According to r²SCANh, CoTa2O6 (P42/mnm) has a computed band gap E_g of 3.3 eV. Experiment gives CoTa2O6 (P42/mnm) a band gap of 3.22 eV (trirutile, powder, UV-Vis diffuse reflectance).